Computed values

Crystal	Symmetry	Case	Functional	Remark	Result	observed
ErVO4 (erbium vanadium oxide)	I4_1/amd	-	r2SCAN meta-GGA	-	elastic shear modulus 57 GPa; Young's modulus of elasticity 153 GPa	-
MnCo5 intermetallic	P-62m	-	r2SCAN meta-GGA	-	formation enthalpy 0.1 eV/atom	-
Al2VTe4	P-3m1	-	r2SCAN+rVV10	-	total magnetic moment per atom 0.0 μB per atom	-
BiZrO4 (bismuth zirconium oxide)	P-1	-	r2SCAN meta-GGA	-	elastic shear modulus 43 GPa; Young's modulus of elasticity 114 GPa	-
Y3GeSe2	Immm	-	r2SCAN meta-GGA	-	mass per unit volume 5.59 g/cc; E_hull (compound itself excluded from the hull) -8 meV/atom; cohesive energy Ec 5.37 eV/atom; DOS(EF) 0.27 per eV per atom	-
Ba1 Cu1 F1 S1	P4/nmm	-	r2SCAN, at 300 K with vibrations	-	equilibrium volume at 300 K (r2SCAN + phonons) 19.42 A^3/atom	-
FeV2O6 (iron vanadium oxide)	C2/c	-	PBEsol+DMFT at 600 K, paramagnetic	-	largest DMFT instantaneous local moment m_inst along the spin quantisation axis 3.83 μ_B; largest PM-state long-lived site magnetic moment along one axis calculated with DMFT 3.79 μ_B; DMFT band gap in the paramagnetic phase 0.89 eV	-
Cd1 Ge1 In2 N4	I-42m	(102) slab	r2SCAN+rVV10	-	E_surf 1.8 J/m²	-
CaBePH	P3m1	-	r2SCAN meta-GGA	-	bulk modulus B 74 GPa	-
Gd2W4O15 (gadolinium tungsten oxide)	P2_1/c	-	r2SCAN+U	the magnetic order is undecided	maximum atomic magnetic moment μ_max 6.87 μ_B; magnetization 0.00 T; energy change from FM to the most stable non-FM ordering 0.0 meV per magnetic atom	-
Sr3P14	P21/c	-	HSE06 hybrid DFT	-	computed VBM–CBM gap 2.5 eV	-
CdGaPS	R3m	-	r2SCAN meta-GGA	-	mass per unit volume 4.52 g/cc; E_hull (compound itself excluded from the hull) 39 meV/atom; cohesive energy Ec 3.19 eV/atom	-
As1 In1 Te3	P2_1/m	-	r2SCAN+rVV10	-	formation enthalpy -0.2 eV/atom	-
Fe3Pd4 intermetallic	I4/mmm	-	r2SCAN meta-GGA	-	bulk modulus B 179 GPa	-
RbSc5S8 (rubidium scandium sulfide)	C2/m	-	r2SCAN meta-GGA	-	elastic shear modulus 29 GPa; Young's modulus of elasticity 74 GPa	-
As1 Ge1 Se1	Pnna	-	HSE06 hybrid DFT	-	computed smallest direct band-gap energy Eg,dir 2.38 eV	-
MnP4O11	P21/c	-	r2SCAN+U	-	mean atomic volume 14 A^3/atom	volume = 13.73 Å³/atom (diffraction)
NiAs-type TiAs	-	-	r2SCAN+rVV10	-	mean atomic volume 17 A^3/atom	-
Ba2CdTe3	Pnma	(001) surface	r2SCAN meta-GGA	-	E_surf 0.3 J/m²	-
Pd5PbAs (palladium lead arsenide)	P4/mmm	-	DFT (PBEsol)	-	bulk modulus B 159 GPa	-
La3Ta2N6 (lanthanum tantalum nitride)	I4/mmm	-	r2SCAN meta-GGA	-	elastic shear modulus 91 GPa; Young's modulus of elasticity 232 GPa	-
cotunnite-type CaH2	Pnma	-	r2SCAN+rVV10	-	mass per unit volume 2.00 g/cc; E_hull (compound itself excluded from the hull) -365 meV/atom; cohesive energy Ec 2.99 eV/atom	density = 1.9 g/cm³ (orthorhombic, calculated from unit cell), cohesive energy = 2.75 eV per atom
chalcopyrite CuAlTe2	-	-	HSE06 hybrid DFT	-	computed smallest direct band-gap energy Eg,dir 2.20 eV; computed Eg (with SOC) 1.99 eV	band gap = 2.18 eV (single crystal, 80 K, absorption edge from transmission and reflection), band gap = 2.06 eV
Ag3 As1 Se4	Pmn2_1	-	r2SCAN meta-GGA	-	mass per unit volume 5.86 g/cc; E_hull (compound itself excluded from the hull) 25 meV/atom; cohesive energy Ec 2.81 eV/atom	-